[PBEsol] TiTaCo (Fmmm), +3% biaxial strain in the (010) plane: N(E) within ~0.2 eV of E_F = 1.163 states/eV per atom, E(ε) − E(0) = 19.30 meV per atom, average in-plane stress (σ_xx + σ_yy)/2 (tensile > 0) = 7.069 GPa
[HSE06] CO2 (carbon dioxide) (#64): calculated direct band gap = 9.049 eV, direction-averaged hole mass m_h (harmonic mean) = 2.557 m0
[PBEsol] Ga3BP4 (I-42m), I-42m order: average volume per atom = 17.6 Å^3/atom
[PBEsol] VSi2 (vanadium disilicide) (#139), at the lattice parameters of VGe2: θ_D from the mean sound velocity = 653.6 K [measured: unstrained VSi2 (P6222): Debye temperature = 665 K (calorimetric, low-temperature specific heat)]
[N12] NiNb2O6 (P-421m): maximum atom-resolved spin moment = 1.501 Bohr magnetons
[LDA] CH3Cl (#14): average volume per atom = 10.6 Å^3/atom
[HSE12] MgY2Ni4Si3 (P-4m2), +0.5% biaxial strain in the (110) plane: N(E) within ~0.2 eV of E_F = 0.323 states/eV per atom
[r2SCAN] LaBi (lanthanum bismuthide) (#123), at the lattice parameters of LaSb: bulk modulus B_0 = 69 GPa [measured: LaBi (rock salt (B1), Fm-3m): bulk modulus = 52 GPa (powder, high-pressure synchrotron XRD)]